Simulation summary

A (103)-oriented surface of HfPd₂ (space group #139) was studied in r²SCAN, where its work function equals 4.16 eV.
Within r²SCAN, the (221) surface of CaPd4Al (space group Cmmm) is found to have a surface formation energy of 1.36 J/m^2.
Within r2SCAN+rVV10, Y5Zr3N8 (space group R-3m) is found to have a theoretical density of 6.43 g cm⁻³, an energy above the lowest-energy combination of other phases of 4 meV/atom, an E_coh of 6.93 eV atom⁻¹ and a N(E_F) of 0.21 per eV per atom.
A (0001)-oriented surface of GeSi₁₁C₁₂ (space group #157) was studied in r²SCAN (remark: may be polar), where its surface formation energy equals 3.72 J/m^2.
Within r2SCAN+rVV10, ZnAu₂SiS₄ (space group #112) is found to have a magnetic moment per atom of 0.00 Bohr magnetons per atom.
MoTe (space group #176) was studied in DFT-LDA, where its bulk elastic modulus equals 17 GPa.
Within r2SCAN+rVV10, Zr₂Sn₂SbTe (space group #129) is found to have a theoretical density of 7.73 g cm⁻³, an E_coh of 4.75 eV atom⁻¹ and a N(E_F) of 0.211 per eV per atom.
EuSc₂₂HfTe₁₂S₂₄ (space group #25) was studied in r2SCAN+rVV10, where its theoretical density equals 3.99 g cm⁻³, its energy above the lowest-energy combination of other phases equals 43 meV/atom and its E_coh equals 5.34 eV atom⁻¹.
A (0001)-oriented surface of YGe₄ (space group #164) was studied in r²SCAN, where its surface formation energy equals 0.51 J/m^2.
Within r2SCAN+rVV10, Sr₄PdO₅ (space group #87) (non-spin-polarized) is found to have a mean atomic volume of 15.7 Å^3/atom.
TiSn₂O₄ (space group #135) was studied in HSE, where its computed bandgap equals 2.05 eV. In experiments on TiSn2O4 (P42/mbc), the band gap is 1.5 eV (powder, surface photovoltage spectroscopy).
Within DD-RSH-CAM with spin-orbit coupling, LiCuAl₂S₄ (space group #7) is found to have a computed bandgap of 5.02 eV.
VMoC (space group #33) was studied in GGA-PBEsol, where its shear modulus μ equals 153 GPa and its Young's modulus E equals 391 GPa.
LaNi₉Ge₄ (space group #140) was studied in r²SCAN, where its bulk elastic modulus equals 173 GPa.
Within r²SCAN, a (010)-oriented surface of ScAl₃O₆ (space group #33) (remark: a learned potential puts a cut that couldn't be used 0.37 J/m² lower) is found to have a semilocal IP of 8.81 eV and an electron affinity χ from a semilocal functional of 3.21 eV.
A (001)-oriented surface of Ag₁₀Si₄O₁₃ (space group #2) was studied in r²SCAN, where its ionization potential (IP) equals 5.57 eV.